DFT results

In experiments on NaSbSe2 (Fm-3m), the band gap is 1.3 eV (298 K, approximate).
Q: What does WC give for NaSbSe2 [R-3m]?
A: The computed smallest valence-to-conduction band gap at the same k-point is 0.901 eV.

Q: What does DD-RSH-CAM give for InAl3Sb2P2 [P3m1]?
A: The computed smallest valence-to-conduction band gap at the same k-point is 0.796 eV.

Q: What does TASK give for In3PO7 [R3m]?
A: The computed smallest valence-to-conduction band gap at the same k-point is 3.986 eV.

Task: estimate the MS-B86bl result for 2H-YCuO2 [P63/mmc] (-0.8% [0001] uniaxial strain).
Answer: computed smallest valence-to-conduction band gap at the same k-point 2.873 eV

Experiment gives unstrained Mg2Si (Fm-3m) a smallest direct gap of 2.17 eV (roughly, at 77 K, by reflectivity).
Q: What does DFT-HSE06 give for Mg2Si [Fm-3m] (+2% biaxial strain in the (111) plane, other dimensions held)?
A: The computed smallest valence-to-conduction band gap at the same k-point is 2.256 eV.

Q: What does DFT-PBEsol give for In2AlGaSe4 [P1] ((001) in-plane biaxial strain of +0.8%)?
A: The computed smallest valence-to-conduction band gap at the same k-point is 0.781 eV.

Q: What does DFT-HSE06 give for ilmenite-type MgSnO3 [R-3]?
A: The computed smallest valence-to-conduction band gap at the same k-point is 4.824 eV.

Q: What does DD-r2SCANH give for Ag2ZnSiSSe3 [Cm] ((100) in-plane biaxial strain of -1.6%)?
A: The computed smallest valence-to-conduction band gap at the same k-point is 2.029 eV.

Task: estimate the DFT-r2SCAN result for Ge3SnO8 [P2/m].
Answer: computed smallest valence-to-conduction band gap at the same k-point 2.007 eV

Q: What does DFT (LDA) give for Zn3S2Se [R3m]?
A: The computed smallest valence-to-conduction band gap at the same k-point is 1.373 eV.

Q: What does DFT-HSE06 give for BaV2PdO8 [P-3]?
A: The computed smallest valence-to-conduction band gap at the same k-point is 3.457 eV.

Task: estimate the HISS result for PbSnTe2 [R3m] (-2.4% uniaxial strain along [1-100]).
Answer: computed smallest valence-to-conduction band gap at the same k-point 1.427 eV, strain energy per atom 2.482 meV atom⁻¹ and uniaxial stress (+ tensile, − compressive) -0.939 GPa

Experiment gives unstrained InSe (layered) a smallest direct gap of 1.42 eV (optical).
Q: What does r2SCAN+rVV10 give for InSe [C2/m] (-4.5% [001] uniaxial strain, lateral dimensions fixed)?
A: The computed smallest valence-to-conduction band gap at the same k-point is 1.662 eV.

Measurements on unstrained SnS (orthorhombic, Pnma) find a smallest direct gap of 1.3 eV (bulk).
Q: What does GLLB-SC give for alpha-SnS [Pnma] (-2.25% uniaxial strain along [010], other dimensions held)?
A: The computed smallest valence-to-conduction band gap at the same k-point is 1.644 eV.

Q: What does DFT-PBEsol give for ZnPbF6 [R-3] (+1% [1-100] uniaxial strain)?
A: The computed smallest valence-to-conduction band gap at the same k-point is 1.931 eV.

Experimentally, CsMgCl3 (P63/mmc) has a band gap of 8.5 eV.
Task: estimate the DFT-HSE06 result for hexagonal CsMgCl3 [P63/mmc].
Answer: computed smallest valence-to-conduction band gap at the same k-point 6.690 eV